Calculated properties

Experimentally, BiSbSe2Te (alloy, R-3m) at ambient pressure has a band gap of 0.16 eV (300 K, onset of infrared transmittance). We ran rVV10 on BiSbSe2Te (P21/m) (at 2 GPa) and found that its calculated energy band gap is 0.23 eV.
We ran rev-vdW-DF2 on anti-ReO3-type trisodium nitride and found that its calculated energy band gap is 0.00 eV.
We ran hybrid DFT (HSE06) on Bi₂AlO₄F (No. 12) and found that its calculated energy band gap is 4.07 eV.
We ran hybrid DFT (HSE06) on CdGe₂O₂Br₂ (No. 12) and found that its calculated energy band gap is 3.11 eV.
When Cs2SeI4 (I4/mmm) (+2.4% biaxial strain in the (001) plane, other dimensions held) is calculated with DFT (PBEsol), the calculated energy band gap is 1.57 eV.
As measured, InP (cubic, F-43m) has a band gap of 1.34 eV (293 K). When indium monophosphide (No. 129) is calculated with DFT-LDA, the calculated energy band gap is 0.00 eV.
We ran DFT (r2SCAN) on Mg₂GaPN₄ (No. 31) (-1.6% (001) biaxial strain) and found that its calculated energy band gap is 3.32 eV.
When SrIn₂I₄ (No. 12) (P = 1 GPa) is calculated with hybrid DFT (HSE06), the calculated energy band gap is 2.90 eV.